Calculated properties

HSE gives ZnMgSeS in P3m1 a calculated least direct gap of 3.09 eV and a calculated band gap with spin-orbit coupling of 2.96 eV.
HSE gives CsTe2O6 in R-3m a calculated least direct gap of 1.79 eV, a calculated band gap with spin-orbit coupling of 1.76 eV, a density of 5.69 g/cm³ and an energy above competing phases of -83 meV/atom. In experiments on it, the band gap is 1.36 eV (powder, diffuse reflectance).
r²SCAN predicts that Ni3TlO6 in Cmcm has a calculated least direct gap of 0.41 eV.
HSE predicts that Ca2Ge3O8 in C2/m has a calculated least direct gap of 5.35 eV and a calculated band gap with spin-orbit coupling of 5.03 eV.